cubic BaCl2 (space group Fm-3m) by PBEsol → lattice parameter a 7.266 angstrom, theoretical density 3.605 g/cm^3, nearest-neighbor distance averaged over all atoms 3.146 angstrom; vs observed: a = 7.311 Å (fluorite); BaCl2 (α, Pnma): density = 3.86 g/cm³
Pt3Zn3Sn2 (space group Pmm2, #25) by PBEsol → lattice parameter a 4.086 angstrom, unit-cell parameter b 5.732 angstrom, unit cell dimension c 5.744 angstrom, theoretical density 12.57 g/cm^3, nearest-neighbor distance averaged over all atoms 2.641 angstrom, shortest Sn nearest-neighbour distance 2.769 angstrom
PtNiGeSi (space group P21/m) by PBE → lattice parameter a 5.481 angstrom, unit-cell parameter b 3.552 angstrom, unit cell dimension c 5.995 angstrom, theoretical density 10.09 g/cm^3, nearest-neighbor distance averaged over all atoms 2.361 angstrom, interaxial angle β in the conventional cell 90.20 deg
CePtSi2 (space group Cmcm, #63), +1% (100) biaxial strain by PBE → lattice parameter a 4.233 angstrom, unit-cell parameter b 16.89 angstrom, unit cell dimension c 4.288 angstrom, theoretical density 8.476 g/cm^3, nearest-neighbor distance averaged over all atoms 2.613 angstrom, shortest Si nearest-neighbour distance 2.432 angstrom; vs observed: CePtSi2 (Cmcm): a = 4.288, b = 16.718, c = 4.238 Å (diffraction, on the paper's own axes)
KCdSb (space group P4/nmm) by r2SCAN → lattice parameter a 4.824 angstrom, unit cell dimension c 8.292 angstrom, theoretical density 4.703 g/cm^3, nearest-neighbor distance averaged over all atoms 3.178 angstrom, shortest Sb nearest-neighbour distance 2.976 angstrom, d_max from Sb to its first coordination shell 2.976 angstrom; vs observed: a = 4.778, c = 8.277 Å (tetragonal, powder XRD)
GeZr2O6 (space group C2), +0.5% uniaxial strain along [001] by PBE → lattice parameter a 9.934 angstrom, unit-cell parameter b 6.060 angstrom, unit cell dimension c 6.440 angstrom, theoretical density 3.010 g/cm^3, nearest-neighbor distance averaged over all atoms 1.852 angstrom, shortest O nearest-neighbour distance 1.774 angstrom
Si3Ge2Sn (space group P3m1, #156), +0.5% (0001) biaxial strain by r2SCAN → lattice parameter a 4.052 angstrom, unit cell dimension c 9.870 angstrom, theoretical density 4.120 g/cm^3, nearest-neighbor distance averaged over all atoms 2.413 angstrom, shortest Si nearest-neighbour distance 2.339 angstrom, d_max from Si to its first coordination shell 2.530 angstrom
LaLuF6 (space group P2/m, #10), +0.8% [010] uniaxial strain by PBE → lattice parameter a 4.483 angstrom, unit-cell parameter b 4.082 angstrom, unit cell dimension c 6.988 angstrom, theoretical density 5.556 g/cm^3, nearest-neighbor distance averaged over all atoms 2.272 angstrom, shortest La nearest-neighbour distance 2.242 angstrom
PdNiZn2 (space group Pmmm, #47) by PBE → lattice parameter a 2.829 angstrom, unit-cell parameter b 3.324 angstrom, unit cell dimension c 5.650 angstrom, theoretical density 9.248 g/cm^3, nearest-neighbor distance averaged over all atoms 2.576 angstrom, shortest Pd nearest-neighbour distance 2.650 angstrom
PdNi (space group P-3m1) by PBE → lattice parameter a 2.693 angstrom, unit cell dimension c 8.522 angstrom, theoretical density 10.24 g/cm^3, nearest-neighbor distance averaged over all atoms 2.535 angstrom
γ-P3N5, 4 GPa by PBEsol → lattice parameter a 2.609 angstrom, unit-cell parameter b 12.76 angstrom, unit cell dimension c 4.331 angstrom, theoretical density 3.754 g/cm^3, nearest-neighbor distance averaged over all atoms 1.662 angstrom, shortest P nearest-neighbour distance 1.581 angstrom; vs observed: P3N5 (Imm2): a = 2.617 Å (powder, synchrotron XRD, on the paper's own axes); P3N5 (γ, Imm2) at ambient pressure: density = 3.65 g/cm³
As2Se3, 2D sheet, uniaxially strained by -1.6% along a shortest lattice vector by PBEsol → lattice parameter a 4.084 angstrom, unit-cell parameter b 12.05 angstrom, nearest-neighbor distance averaged over all atoms 2.396 angstrom, thickness t measured between outermost atomic centres 2.947 angstrom, shortest As nearest-neighbour distance 2.378 angstrom, d_max from As to its first coordination shell 2.467 angstrom
AgCu2Ge (space group Pm, #6), -4.5% [010] uniaxial strain by r2SCAN → lattice parameter a 4.749 angstrom, unit-cell parameter b 4.046 angstrom, unit cell dimension c 5.942 angstrom, theoretical density 8.953 g/cm^3, nearest-neighbor distance averaged over all atoms 2.540 angstrom, shortest Ge nearest-neighbour distance 2.482 angstrom
ZrTiH2 (space group Pmmm, #47), +2% (010) biaxial strain by PBE → lattice parameter a 3.130 angstrom, unit-cell parameter b 3.098 angstrom, unit cell dimension c 4.895 angstrom, theoretical density 4.936 g/cm^3, nearest-neighbor distance averaged over all atoms 1.948 angstrom, shortest Ti nearest-neighbour distance 1.913 angstrom
ZrMoN2 (space group P-3m1) by PBEsol → lattice parameter a 2.936 angstrom, unit cell dimension c 5.808 angstrom, theoretical density 8.244 g/cm^3, nearest-neighbor distance averaged over all atoms 2.206 angstrom, shortest Mo nearest-neighbour distance 2.179 angstrom, d_max from Mo to its first coordination shell 2.179 angstrom
TaNbC2 (space group P-6m2, #187) by LDA → lattice parameter a 3.008 angstrom, unit cell dimension c 5.682 angstrom, theoretical density 11.11 g/cm^3, nearest-neighbor distance averaged over all atoms 2.241 angstrom, shortest Nb nearest-neighbour distance 2.249 angstrom, d_max from Nb to its first coordination shell 2.249 angstrom
TiWCo4 (space group F-43m, #216), +2.25% (111) biaxial strain by PBE → lattice parameter a 6.685 angstrom, theoretical density 10.40 g/cm^3, nearest-neighbor distance averaged over all atoms 2.456 angstrom, shortest Ti nearest-neighbour distance 2.723 angstrom, d_max from Ti to its first coordination shell 2.905 angstrom, lattice strain Δd/d0 of the (111) planes -1.533 %
Ge2SiN4 (space group Pm, #6), -1% [010] uniaxial strain by LDA → lattice parameter a 7.864 angstrom, unit-cell parameter b 2.975 angstrom, unit cell dimension c 7.874 angstrom, theoretical density 4.766 g/cm^3, nearest-neighbor distance averaged over all atoms 1.769 angstrom, shortest Si nearest-neighbour distance 1.730 angstrom
epsilon-TiH2 (space group I4/mmm) by PBEsol → lattice parameter a 3.177 angstrom, unit cell dimension c 4.135 angstrom, theoretical density 3.968 g/cm^3, nearest-neighbor distance averaged over all atoms 1.895 angstrom, shortest H nearest-neighbour distance 1.895 angstrom, d_max from H to its first coordination shell 2.247 angstrom; vs observed: a = 4.44 Å (ε, face-centred tetragonal, face-centred tetragonal cell, cathodically formed hydride layer), density = 3.9 g/cm³ (tetragonal)
GaAlPAs (space group Pmm2, #25) by PBEsol → lattice parameter a 3.937 angstrom, unit-cell parameter b 3.938 angstrom, unit cell dimension c 16.65 angstrom, theoretical density 3.910 g/cm^3, nearest-neighbor distance averaged over all atoms 2.399 angstrom, shortest P nearest-neighbour distance 2.380 angstrom
Ga5InAs6 (space group P3m1) by r2SCAN → lattice parameter a 4.060 angstrom, unit cell dimension c 19.92 angstrom, theoretical density 5.331 g/cm^3, nearest-neighbor distance averaged over all atoms 2.463 angstrom
NbMnIrNi (space group Pmm2, #25), +0.5% [100] uniaxial strain by PBEsol → lattice parameter a 2.743 angstrom, unit-cell parameter b 3.678 angstrom, unit cell dimension c 5.355 angstrom, theoretical density 12.25 g/cm^3, nearest-neighbor distance averaged over all atoms 2.578 angstrom, shortest Mn nearest-neighbour distance 2.608 angstrom
SrAl2HfO6 (space group Imm2), +0.8% biaxial strain in the (001) plane by PBE → lattice parameter a 5.420 angstrom, unit-cell parameter b 7.569 angstrom, unit cell dimension c 5.227 angstrom, theoretical density 6.444 g/cm^3, nearest-neighbor distance averaged over all atoms 1.973 angstrom, shortest Sr nearest-neighbour distance 2.319 angstrom
RhCo2 (space group P-6m2) by PBE → lattice parameter a 2.614 angstrom, unit cell dimension c 24.82 angstrom, theoretical density 9.987 g/cm^3, nearest-neighbor distance averaged over all atoms 2.518 angstrom, shortest Rh nearest-neighbour distance 2.601 angstrom, d_max from Rh to its first coordination shell 2.622 angstrom
Fe3PtNi2 (space group C2/m, #12), +2% (001) biaxial strain by PBE → lattice parameter a 8.382 angstrom, unit-cell parameter b 3.715 angstrom, unit cell dimension c 5.134 angstrom, theoretical density 10.65 g/cm^3, nearest-neighbor distance averaged over all atoms 2.519 angstrom, shortest Fe nearest-neighbour distance 2.499 angstrom
CaH12O6Br2 (space group P321, #150), +1% [0001] uniaxial strain by PBEsol → lattice parameter a 7.989 angstrom, unit cell dimension c 3.960 angstrom, theoretical density 2.336 g/cm^3, nearest-neighbor distance averaged over all atoms 1.183 angstrom, shortest Ca nearest-neighbour distance 2.419 angstrom, d_max from Ca to its first coordination shell 2.573 angstrom; vs observed: unstrained CaH12O6Br2 (P321): density = 2194 kg/m³ (297 K); unstrained CaH12O6Br2 (P321): a = 8.164, c = 4.016 Å (diffraction)
AlIn3As4 (space group P-43m) by PBEsol → lattice parameter a 5.973 angstrom, theoretical density 5.231 g/cm^3, nearest-neighbor distance averaged over all atoms 2.535 angstrom
K2CaZnF6 (space group P4/mmm, #123) by PBEsol → lattice parameter a 4.285 angstrom, unit cell dimension c 8.356 angstrom, theoretical density 3.221 g/cm^3, nearest-neighbor distance averaged over all atoms 2.227 angstrom
BiSb3Te6 (space group R3m, #160) by PBE+D3(BJ) → lattice parameter a 4.301 angstrom, unit cell dimension c 59.90 angstrom, theoretical density 6.954 g/cm^3, nearest-neighbor distance averaged over all atoms 3.049 angstrom
BeLaMn12 (space group Fm-3c) by PBE → lattice parameter a 11.13 angstrom
NbTaS2Se2 (space group P3m1) by PBE+D3(BJ) → lattice parameter a 3.364 angstrom, unit cell dimension c 12.26 angstrom, theoretical density 6.854 g/cm^3, nearest-neighbor distance averaged over all atoms 2.506 angstrom, shortest S nearest-neighbour distance 2.454 angstrom, d_max from S to its first coordination shell 2.462 angstrom
Hf3Zr4N7 (space group C2/m, #12), +3% (100) biaxial strain by PBE → lattice parameter a 10.49 angstrom, unit-cell parameter b 3.327 angstrom, unit cell dimension c 9.985 angstrom, theoretical density 9.564 g/cm^3, nearest-neighbor distance averaged over all atoms 2.289 angstrom, shortest N nearest-neighbour distance 2.266 angstrom